At the hybrid DFT (HSE06) level, m-HfO2 (at 2 GPa) shows a theoretical direct gap Eg,dir of 5.781 eV. In the lab, HfO2 (monoclinic, P21/c) at ambient pressure shows a smallest direct gap of 5.61 eV (powder, 300 K, diffuse reflectance).
At the DFT (PBEsol) level, CsNaPo (space group #129) shows a V/N of 41.7 Å3/atom.